Simulation summary

Compound  Symmetry  System  measured  Method  Remark  Result
TbNaO2  R-3m  -  -  MACE-MPA-0 (machine-learned potential)  -  bulk modulus B 81 GPa
Ta3Cr2Mo4  P-3m1  +2.25% uniaxial strain along [1-100], other dimensions held  -  optPBE-vdW  -  electronic DOS in a window of about ±0.2 eV centered on the Fermi energy 0.621 states/eV per atom
HfZrMo4O16  C2  -  -  vdW-DF2  -  computed E_g^dir 3.018 eV
MnPtCu2  P4/mmm  at 2.5 GPa  -  r2SCAN  -  computed energy gap 0.00 eV
rock-salt indium monoarsenide  Fm-3m  1 GPa  InAs (F-43m) at ambient pressure: volume 27.79 Å³/atom (diffraction)  SevenNet-0 (machine-learned potential)  -  average volume per atom 23.4 Å3/atom
AlIn5P3Sb3  Amm2  uniaxial strain ε = +1.6% along [010]  -  r2SCAN  -  average volume per atom 24.5 Å3/atom
GaIn3N3As  P3m1  -  -  SevenNet-l3i5 (machine-learned potential)  -  G_Hill 19.91 GPa; polycrystalline Young's modulus (Hill) 55.52 GPa; C11 107.6 GPa; C12 55.14 GPa; C13 86.11 GPa; C33 171.1 GPa
Cr3NbC4  Pm-3m  -3% equibiaxial strain in (001)  -  PBEsol  -  computed energy gap 0.00 eV
CaTaO2  C2/m  -  -  r2SCAN  -  ΔH_f -2.19 eV per atom
Fe2RuCa3O9  P4/mmm  -  -  vdW-DF-cx  doubtful: it includes the strain energy of another functional's geometry  ΔH_f -2.27 eV per atom
NbMoN2  R-3m  at 3 GPa  -  r2SCAN  -  average volume per atom 10.3 Å3/atom
SnSr2  Pnma  -  -  r2SCAN  -  reciprocal of the direction-averaged inverse hole effective mass 0.338 mₑ